{"compound": "Ca3AsP", "space_group": "P2_1/c", "method": "r2SCAN and r2SCAN+rVV10", "ε_inf": 7.70, "ε_ion": 8.14, "refr. index": 2.77, "birefringence Δn": 0.076, "reflectance R (hν < Eg)": 0.221, "αe [Å³ per formula unit]": 21.7}
{"compound": "SrGaTaO5", "space_group": "C2/c", "method": "r2SCAN meta-GGA", "ε_inf": 3.87, "ε_ion": 18.7, "refr. index": 1.97, "birefringence Δn": 0.059, "reflectance R (hν < Eg)": 0.106, "αe [Å³ per formula unit]": 12.7}
{"compound": "Ca5Ge3O11", "space_group": "P-1", "method": "HSE06 hybrid DFT", "ε_inf": 3.02, "refr. index": 1.74, "birefringence Δn": 0.029, "reflectance R (hν < Eg)": 0.073, "αe [Å³ per formula unit]": 25.0}
{"compound": "Ba3B6O11(OH)2", "space_group": "Pc", "method": "r2SCAN meta-GGA", "ε_inf": 2.83, "ε_ion": 6.14, "refr. index": 1.68, "birefringence Δn": 0.013, "reflectance R (hν < Eg)": 0.065, "αe [Å³ per formula unit]": 25.1}
{"compound": "BaSbO(BO3)", "space_group": "Pnma", "method": "r2SCAN meta-GGA", "ε_inf": 3.62, "refr. index": 1.90, "birefringence Δn": 0.232, "reflectance R (hν < Eg)": 0.097, "αe [Å³ per formula unit]": 12.0, "frequency of the highest polar LO mode [1/cm]": 1367}
{"compound": "Ba3(BO3)2", "space_group": "R-3c", "lab value": "Ba3(BO3)2 (phase not stated): refractive index 1.756 (at 589 nm, least principal value)", "method": "r2SCAN meta-GGA", "ε_inf": 3.11, "ε_ion": 8.01, "refr. index": 1.76, "birefringence Δn": 0.148, "reflectance R (hν < Eg)": 0.077, "αe [Å³ per formula unit]": 17.4}
{"compound": "SrYbSi4N7", "space_group": "P6_3mc", "method": "HSE06 hybrid DFT", "ε_inf": 4.58, "refr. index": 2.14, "birefringence Δn": 0.003, "reflectance R (hν < Eg)": 0.132, "αe [Å³ per formula unit]": 19.6}
{"compound": "LiAuS", "space_group": "Fddd", "method": "HSE06 hybrid DFT", "ε_inf": 5.90, "refr. index": 2.43, "birefringence Δn": 0.075, "reflectance R (hν < Eg)": 0.174, "αe [Å³ per formula unit]": 8.47}
{"compound": "KMn2O(HPO4)(PO4)", "space_group": "P2_1/m", "method": "r2SCAN+U and HSE06", "ε_inf": 3.13, "ε_ion": 4.49, "refr. index": 1.77, "birefringence Δn": 0.040, "reflectance R (hν < Eg)": 0.077, "αe [Å³ per formula unit]": 18.1}
{"compound": "Bi4GeS7", "space_group": "Cm", "method": "r2SCAN and r2SCAN+rVV10", "remark": "has imaginary modes", "ε_inf": 14.1, "refr. index": 3.76, "birefringence Δn": 0.711, "reflectance R (hν < Eg)": 0.336, "αe [Å³ per formula unit]": 57.5, "frequency of the highest polar LO mode [1/cm]": 294}
{"compound": "SI2O6", "space_group": "C2/c", "method": "HSE06 hybrid DFT", "ε_inf": 4.38, "refr. index": 2.09, "birefringence Δn": 0.631, "reflectance R (hν < Eg)": 0.125, "αe [Å³ per formula unit]": 18.1}
{"compound": "Sr4Zr3TiO12", "space_group": "P-1", "method": "r2SCAN meta-GGA", "ε_inf": 4.54, "ε_ion": 131, "refr. index": 2.13, "birefringence Δn": 0.015, "reflectance R (hν < Eg)": 0.130, "αe [Å³ per formula unit]": 34.6}
{"compound": "C9H6N12S4Zn4", "space_group": "R3m", "method": "HSE06 hybrid DFT", "ε_inf": 3.09, "refr. index": 1.76, "birefringence Δn": 0.189, "reflectance R (hν < Eg)": 0.076, "αe [Å³ per formula unit]": 44.7}
{"compound": "Pb5Zr3Ti2O15", "space_group": "Cmm2", "lab value": "PbZr0.6Ti0.4O3 (alloy, R3m): refractive index 2.45 (film, at 800 nm, ellipsometry)", "method": "r2SCAN meta-GGA", "remark": "has imaginary modes", "ε_inf": 5.76, "refr. index": 2.40, "birefringence Δn": 0.067, "reflectance R (hν < Eg)": 0.169, "αe [Å³ per formula unit]": 51.0, "frequency of the highest polar LO mode [1/cm]": 790}
{"compound": "CaInNbO5", "space_group": "C2/c", "method": "HSE06 hybrid DFT", "ε_inf": 3.83, "refr. index": 1.96, "birefringence Δn": 0.072, "reflectance R (hν < Eg)": 0.105, "αe [Å³ per formula unit]": 14.0}
{"compound": "Ca2ScSbO6", "space_group": "C2/m", "method": "HSE06 hybrid DFT", "ε_inf": 3.67, "refr. index": 1.91, "birefringence Δn": 0.012, "reflectance R (hν < Eg)": 0.098, "αe [Å³ per formula unit]": 13.8}
{"compound": "C12H24Br2CaN6O7", "space_group": "C2", "method": "r2SCAN and r2SCAN+rVV10", "ε_inf": 2.59, "refr. index": 1.61, "birefringence Δn": 0.113, "reflectance R (hν < Eg)": 0.055, "αe [Å³ per formula unit]": 42.5, "frequency of the highest polar LO mode [1/cm]": 3683}
{"compound": "BaAgTeF", "space_group": "P4/nmm", "method": "r2SCAN and r2SCAN+rVV10", "ε_inf": 5.74, "ε_ion": 6.77, "refr. index": 2.40, "birefringence Δn": 0.311, "reflectance R (hν < Eg)": 0.169, "αe [Å³ per formula unit]": 14.3}
{"compound": "AuCrF6", "space_group": "R-3", "method": "r2SCAN+U and HSE06", "ε_inf": 4.18, "ε_ion": 3.00, "refr. index": 2.04, "birefringence Δn": 0.105, "reflectance R (hν < Eg)": 0.118, "αe [Å³ per formula unit]": 12.3}
{"compound": "ZrTa(PO4)3", "space_group": "R3c", "method": "r2SCAN meta-GGA", "ε_inf": 2.97, "ε_ion": 6.42, "refr. index": 1.72, "birefringence Δn": 0.031, "reflectance R (hν < Eg)": 0.071, "αe [Å³ per formula unit]": 23.9}
{"compound": "HgCdTe2", "space_group": "Cm", "method": "r2SCAN and r2SCAN+rVV10", "ε_inf": 10.1, "ε_ion": 4.92, "refr. index": 3.18, "birefringence Δn": 0.052, "reflectance R (hν < Eg)": 0.272, "αe [Å³ per formula unit]": 24.9}
{"compound": "C4H12AgNS5", "space_group": "Cc", "method": "HSE06 hybrid DFT", "ε_inf": 3.32, "refr. index": 1.82, "birefringence Δn": 0.226, "reflectance R (hν < Eg)": 0.085, "αe [Å³ per formula unit]": 29.3}
{"compound": "NaFe3(SO4)2(OH)6", "space_group": "C2", "lab value": "NaFe3(SO4)2(OH)6 (natrojarosite, R-3m): refractive index 1.832 (at 589 nm, in the basal plane)", "method": "r2SCAN+U and HSE06", "ε_inf": 3.11, "ε_ion": 10.5, "refr. index": 1.76, "birefringence Δn": 0.107, "reflectance R (hν < Eg)": 0.076, "αe [Å³ per formula unit]": 25.3}
{"compound": "SrAl2SiO3N2", "space_group": "P2_12_12_1", "method": "HSE06 hybrid DFT", "ε_inf": 3.20, "refr. index": 1.79, "birefringence Δn": 0.029, "reflectance R (hν < Eg)": 0.080, "αe [Å³ per formula unit]": 11.4}